First-principles data

Zr4N3 (Cmmm), on the lattice of Ti4N3 by DFT-r2SCAN → ⟨dNN⟩ 2.110 Å, average distance from the Zr site to the atoms in its nearest-neighbour shell 2.114 Å
Hf3CN2 (C2/m, #12), C2/m ordering, 44% unlike pairs by DFT-r2SCAN → mass per unit volume 13.48 g/cm^3, ⟨dNN⟩ 2.258 Å, length of lattice vector a 16.72 Å, lattice constant b 3.221 Å, unit-cell parameter c 5.583 Å, lattice angle β of the conventional cell 109.5 degrees
Ba2SnZr3O9 (P4/mmm, #123) by DFT-r2SCAN → mass per unit volume 6.112 g/cm^3, ⟨dNN⟩ 2.261 Å, length of lattice vector a 4.189 Å, unit-cell parameter c 12.56 Å, ⟨d⟩ from the Ba site to its 12 NNs 2.968 Å
mercury(II) molybdate (P2/c, #13) by PET-OMat-S (machine-learned potential) → volume 13.6 Å³/atom [experiment: HgMoO4 (C2/c): volume = 13.58 Å³/atom (diffraction)]
WPt2Co (Cmcm, #63) by MACE-MPA-0 (machine-learned potential) → volume 14.3 Å³/atom
Mg5S3Se2 (Immm, #71) by PET-MAD-S 1.6 (machine-learned potential) → volume 18.8 Å³/atom
U2Ta (P6/mmm, #191) by DFT-HSE06 → calculated bandgap energy 0.00 eV
In2Ga3Al3N8 (P3m1, #156) by evGW0@r2SCAN → calculated min. direct gap 2.319 eV
KRbCd2Ir2Cl12 (C2, #5) by DFT-r2SCAN (remark: doubtful) → hole effective mass (harmonic mean over directions) 3.053 m_0
Hg6S4SeTe (P3m1, #156) by PET-OMat-S (machine-learned potential) (remark: without LO-TO splitting) → ω_max(Γ) 264 1/cm
C2Cl4N3P (Cmcm, #63), under 0.5 GPa pressure by PBEsol+D3 → calculated min. direct gap 3.651 eV
CoPtNi4 (Pm, #6) by DFT-r2SCAN → calculated bandgap energy 0.00 eV
yttrium fluoride (P63/mmc, #194) by DFT-r2SCAN → effective mass of electrons 2.38 m_0
Ag2Cu7 (P-31m, #162), cell parameters taken from Ni2Cu7 by DFT-HSE06 → DOS near EF (about ±0.2 eV) 0.205 states/eV per atom
UNiSn5 (P4/mmm, #123) by DFT (LDA) → magnetic moment per atom 0.30 μB per atom
Lu2Si2O7 (C2/m), at 3 GPa by DFT-PBEsol → effective mass of electrons 0.46 m_0